* monoclinic Hf4TiN5 (space group No. 12), neutral N vacancy (next to 6 Hf), 30-atom host supercell, chemical potentials taken from the elemental phases: SCAN (remark: doubtful: it includes the strain energy of another functional's geometry) formation energy 3.83 eV
* HfTi2GeO8 (space group C222), neutral O vacancy (next to 1 Ge, 1 Hf and 1 Ti), 36-atom cell, from the pure elements: SevenNet-l3i5 (machine-learned potential) formation energy 4.30 eV
* LiGaS2, (11-20) film, ~8 Å thick, indexed on the ordered crystal's axes, outermost S replaced by Se: PBE0@PBE ionization potential 7.09 eV
* Ba2SnPbO6 (space group I4/m): DFT (PBEsol) formation energy -2.08 eV/atom
* rhombohedral Li6SbAs (space group No. 166): DFT (PBEsol) calculated widest gap near the Fermi level 0.828 eV, calculated gap between filled and empty levels 0.828 eV
* orthorhombic W3GeSi5(010) (space group No. 42), 6.8 Å slab: DFT (PBEsol) mean distance to the nearest neighbour 2.524 Å, distance between the film's outermost nuclei 4.758 Å, shortest distance between two atoms 2.497 Å
* Co2GeSi (space group P21): WC calculated band gap 0.00 eV
* trigonal MnHgSeTe(11-20) (space group No. 156), 6.6 Å slab: SevenNet-0 (machine-learned potential) (remark: not the ground state) surface energy 0.20 J/m2
* trigonal GaAlN2(11-20) (space group No. 156), 4.8 Å slab: HSE06@PBE calculated smallest direct gap 2.697 eV
* cubic KIn3(110) (space group No. 225), 10.7 Å slab: DFT (PBEsol) calculated band gap 0.00 eV
* monoclinic Na5Cl3Br2(001) (space group No. 12), 12.8 Å slab: PBE+D3 electron affinity 2.03 eV
* orthorhombic Ti2TaVGe4Si4 (space group No. 21): r2SCAN meta-GGA mean distance from V to its 10 nearest neighbours 2.688 Å
* monoclinic CrCl3 (space group No. 12): rev-vdW-DF2 volume 22.0 Å³/atom [experiment: CrCl3 (P3212): volume 22.60 Å³/atom (diffraction)]
* monoclinic Hf2ZrTiO8 (space group No. 6), neutral Ti self-interstitial, simulation box of 24 atoms: PBE0 calculated widest gap near the Fermi level 3.584 eV, calculated gap between filled and empty levels 1.691 eV
* orthorhombic InGaAlSb3(100) (space group No. 44), 8.9 Å slab: DFT (PBEsol) surface energy 0.53 J/m2
* TaWS3Se, sheet: DFT-LDA (remark: doubtful) density of states within about 0.4 eV of the Fermi level 0.461 states/eV per atom
* RuRh2Co3 (space group P3m1): DFT (PBE) density of states within about 0.4 eV of the Fermi level 1.205 states/eV per atom, spin polarisation near the Fermi level -16.51 %, largest spin moment on one atom 1.777 μB
* monoclinic Ni4GeSi3 (space group No. 6): RPBE density of states within about 0.4 eV of the Fermi level 0.304 states/eV per atom
* tetragonal CoNiAl2(110) (space group No. 123), 4.0 Å slab: PET-OMat-S (machine-learned potential) surface energy 1.84 J/m2
* HfTiC (space group R3m), (11-20) surface, 6.3 Å film: DFT-LDA (remark: doubtful: it includes the strain energy of another functional's geometry) surface energy 3.13 J/m2
* orthorhombic Au2O3(010) (space group No. 43), 6.4 Å slab: HSE06@PBE calculated smallest direct gap 1.204 eV
* rhombohedral Ge5SSe2Te2(11-20) (space group No. 160), 4.0 Å slab: WC electron affinity 4.08 eV
* Pt2GeSi (space group Pmc21), (010) surface, 18.3 Å film: DFT-LDA work function 4.81 eV
* HfSn3Se3S5, sheet: r2SCAN meta-GGA ionization potential 6.49 eV